Crystal; Space group; System; Method; Result; experiment
hexagonal Ti₂AlN; #194; -0.5% biaxial strain parallel to (101̄0); DFT-PBEsol; "unit-cell edge length c 13.46 Å; mass per unit volume 4.442 g/cm^3; mean distance to the closest neighbouring atom 2.243 Å; min. N–1NN distance 2.057 Å; longest center-to-vertex distance in the N coordination polyhedron 2.063 Å; out-of-plane strain normal to (101̄0) 0.260 %"; "unstrained Ti2AlN (H phase, P63/mmc): a = 2.989, c = 13.614 Å (298 K); unstrained Ti2AlN (P63/mmc): density = 4.31 g/cm³ (ceramic)"
L12 PdCu3; Pm-3m; +2% biaxial strain in the (001) plane; MEAM (force field); volume 12 Å³ per atom; unstrained PdCu3 (Pm-3m): volume = 12.56 Å³/atom (diffraction)